Calculated properties

Compound, Symmetry, System, Theory, Remark, Result, experiment
HfZrBeGe3Se, P4/nmm, compare: mixture, BEEF-vdW, -, formation energy in BEEF-vdW -0.594 eV per atom; spread of the formation energy over BEEF-vdW's ensemble 0.131 eV per atom; spread of the energy above the mixture of its competing phases 33 meV per atom; share of the ensemble in which it lies below the mixture of its competing phases 9 %, -
Cs2RbBi2Ta3O12, Cm, -, r2SCAN+rVV10, -, shear modulus 42 GPa; Young's modulus 109 GPa, -
CsSc₃Zr₂N₆, #194, -, r²SCAN, -, volume 13.5 Å³ per atom, -
BeP2O6, C2/m, -, HSE, -, calculated least direct gap 8.18 eV, -
Ga₁₅PbSnSb₁₅(112̄0) surface, #160, -, r2SCAN+rVV10, -, surface energy 0.87 J/m², -
K₅Mo₄AsO₁₆, #2, neutral missing oxygen atom, r²SCAN, -, change of the net moment by a vacancy 0.00 μB, -
WPd12, Im-3, -, r²SCAN, -, volume 15.5 Å³ per atom, -
TlGa₃(BO₃)₄, #155, -, r2SCAN+rVV10, -, net magnetic moment 0.00 μB per atom, -
InGa₄Sb₅, #160, -, "the study of doping limits (r2SCAN+rVV10, against HSE06's band edges)", -, n-type doping limit below the conduction-band bottom -0.37 eV; p-type doping limit above the valence-band top -0.93 eV; lower doping limit -0.93 eV, -
delta′-NbN, #194, -, r²SCAN, -, volume 10.8 Å³ per atom, volume 10.55 Å³/atom (diffraction)
NaPb₂NdTi₄O₁₂, #6, -, HSE, 4f levels left out, calculated band gap 3.36 eV, -
In6AlAs7, Cm, -, r2SCAN+rVV10, -, shear modulus 30 GPa; Young's modulus 79 GPa, -